Computed values

DFT-HSE06 predicts that huntite-type YAB has a calculated lowest direct bandgap of 7.42 eV. Experiment gives it an optical gap of 7.29 eV (vacuum-ultraviolet transmission cutoff).

DFT-HSE06 predicts that Pb<sub>2</sub>VO<sub>2</sub>(SeO<sub>3</sub>)<sub>2</sub>Cl (P2<sub>1</sub>, no. 4) has a calculated lowest direct bandgap of 2.63 eV.

DFT-HSE06 gives CaLaGa<sub>3</sub>OS<sub>6</sub> (P2<sub>1</sub>, no. 4) a calculated lowest direct bandgap of 3.83 eV and a calculated band gap in the presence of spin-orbit coupling of 3.79 eV.

DFT-r2SCAN gives Ba<sub>5</sub>Sb<sub>2</sub>O<sub>2</sub> (Cc, no. 9) a calculated lowest direct bandgap of 1.44 eV.

DFT-HSE06 predicts that Mg<sub>3</sub>Al<sub>2</sub>Se<sub>6</sub> (R-3m, no. 166) has a calculated lowest direct bandgap of 2.18 eV and a calculated band gap in the presence of spin-orbit coupling of 2.04 eV.

DFT-HSE06 predicts that SnTe (R3m) has a calculated lowest direct bandgap of 0.49 eV and a calculated band gap in the presence of spin-orbit coupling of 0.35 eV. When SnTe (NaCl type, Fm-3m) is measured, the band gap is 0.18 eV (300 K). When SnTe (phase not stated) is measured, the band gap is 0.3 eV (4.2 K, direct, band order inverted at L).

DFT-HSE06 gives Ga7Ru(BF4)8 (P1) a calculated lowest direct bandgap of 3.07 eV.

DFT-HSE06 predicts that Bi2SeS2 (Pnma) has a calculated lowest direct bandgap of 1.81 eV, a calculated band gap in the presence of spin-orbit coupling of 1.34 eV, a density of 6.87 g/cm^3 and a formation energy with respect to competing phases of 6 meV per atom.

DFT-HSE06 gives half-Heusler hafnium nickel tin (F-43m, no. 216) a calculated lowest direct bandgap of 1.50 eV and a calculated band gap in the presence of spin-orbit coupling of 0.40 eV. Experiment gives it a band gap of 0.22 eV (half-Heusler, approximate, undoped).

DFT-HSE06 predicts that PmI3 (P63/mmc) (remark: 4f levels left out) has a calculated lowest direct bandgap of 2.53 eV and a calculated band gap in the presence of spin-orbit coupling of 2.47 eV.

DFT-HSE06 gives double perovskite Sr<sub>2</sub>YSbO<sub>6</sub> a calculated lowest direct bandgap of 5.92 eV, a calculated band gap in the presence of spin-orbit coupling of 5.86 eV, a density of 5.73 g/cm^3 and a formation energy with respect to competing phases of -63 meV per atom.

DFT-HSE06 predicts that WSb<sub>2</sub>O<sub>6</sub> (C2/m, no. 12) has a calculated lowest direct bandgap of 2.52 eV and a calculated band gap in the presence of spin-orbit coupling of 2.52 eV. In experiments on WSb2O6 (P-1), the band gap is 2.38 eV (nanostructure, UV-vis absorption edge of a suspension).

DFT-HSE06 gives Bi5O4F7 (Aea2) a calculated lowest direct bandgap of 4.42 eV.

DFT-r2SCAN predicts that Sc2O2Te (I4/mmm) has a calculated lowest direct bandgap of 2.01 eV.

DFT-HSE06 gives Ba<sub>2</sub>Ti<sub>3</sub>Nb<sub>4</sub>O<sub>18</sub> (P2<sub>1</sub>/c, no. 14) a calculated lowest direct bandgap of 4.48 eV, a calculated band gap in the presence of spin-orbit coupling of 4.39 eV, a density of 5.22 g/cm^3 and a formation energy with respect to competing phases of 4 meV per atom.

DFT-HSE06 gives BaSn(AsO4)2 (C2/m) a calculated lowest direct bandgap of 5.00 eV, a calculated band gap in the presence of spin-orbit coupling of 4.87 eV, a density of 4.78 g/cm^3 and a formation energy with respect to competing phases of -26 meV per atom.